First-principles data

compound; symmetry; case; measured; theory; remark; theoretical bandgap energy [eV]
monoclinic O2RbSb (001) surface; No. 15; 4.7 Å thick; -; HSE12s+SOC; -; 3.61
tetragonal SSe4Zn5; No. 82; -; ZnS0.2Se0.8 (P63mc): band gap 2.84 eV (nanostructure, UV-vis absorption edge); DFT-HSE06; -; 2.66
trigonal BiGeTe3; No. 162; isolated sheet, 2 monolayers; -; DFT (LDA); -; 0.61
tetragonal Li4O4Pt; No. 87; -; -; DFT (LDA); doubtful: a missing or small moment may come from starting with too little spin, or none; 0.00
Sc4FeCo3; I4/mmm; (100) surface, 8.7 Å film; -; DFT-HSE06; -; 0.00
orthorhombic Hf2SZr; No. 63; -; -; mBEEF; -; 0.00
trigonal BiBr6CsSr (11-20) surface; No. 149; 15.3 Å thick; -; HISS; -; 4.21
CoNi2Ga6; P-3m1; -; -; DFT-HSE06; -; 0.00
hexagonal CaGeZn (11-20) surface; No. 194; 8.5 Å thick; -; HSE12; -; 0.75
rhombohedral Ga2PdSr (11-20) surface; No. 166; 10.8 Å thick; -; DFT-PBEsol; -; 0.00
cubic BiIrSc (110) surface; No. 216; 11.3 Å thick; -; DFT (LDA); -; 0.00
tetragonal CoFePt2; No. 139; -; -; DFT (LDA); -; 0.00
monoclinic AlNbO4; No. 15; -; -; WC; -; 2.57
Cs3Rb2AuBi2; R-3m; -; -; r²SCAN+D3(BJ); -; 0.84
orthorhombic HfIn6Zr5 (001) surface; No. 71; 6.6 Å thick; -; DFT-HSE06; -; 0.00
tetragonal BaFMgP (100) surface; No. 129; 8.6 Å thick; -; HISS+SOC; -; 2.20
monoclinic PtSSe; No. 8; isolated sheet, layer number N = 1; -; HISS; -; 2.64
orthorhombic OS2Sb2 (100) surface; No. 36; 3.9 Å thick; -; rVV10; doubtful: the cells may differ in a second way, such as a distortion that only some of them made, so their differences needn't come from the stated change; 1.34
RuNi3Al4; P4/mmm; -; -; HISS; -; 0.00
tetragonal B2CaCo2N (100) surface; No. 139; 6.9 Å thick; -; HSE12s; -; 0.00
orthorhombic CoFeNi3 (001) surface; No. 63; 6.9 Å thick; -; BEEF-vdW; -; 0.00
tetragonal AuPdV (110) surface; No. 107; 5.8 Å thick; -; DFT-HSE06; -; 0.00
rhombohedral SSb2Se2; No. 160; -; SSb2Se2 (alloy, Pnma): band gap 1.25 eV (nanostructure, optical absorption); DFT (LDA); -; 0.35
K2NiF4-type Ca2GeO4; -; -; -; DFT-HSE06; -; 5.11
wolframite-type MgMoO4 (010) surface; No. 13; 17.1 Å thick; MgMoO4 (C2/m): optical gap 4.97 eV (the energy at which the edge's Urbach tails converge, from 100 to 500 K, by optical absorption, on a single crystal); HISS; -; 4.91
monoclinic As2Ga2In3PSb2; No. 5; -; -; DFT-HSE06; -; 0.38
orthorhombic Ag3Au; No. 59; -; -; DFT-HSE06; -; 0.00
rhombohedral AsF6K (11-20) surface; No. 166; 15.0 Å thick; -; DFT-r2SCAN; -; 6.45
La2AlInSe4; Pm; -; -; r²SCAN0; -; 1.34
monoclinic AlAs3Ga2; No. 9; -; -; DFT-HSE06; -; 1.72
monoclinic ClOYb; No. 12; -; -; B3LYP; 4f levels left out; 6.39
triclinic Cd2Cu4GeSe4SiTe4; No. 1; -; -; DFT-HSE06; -; 1.02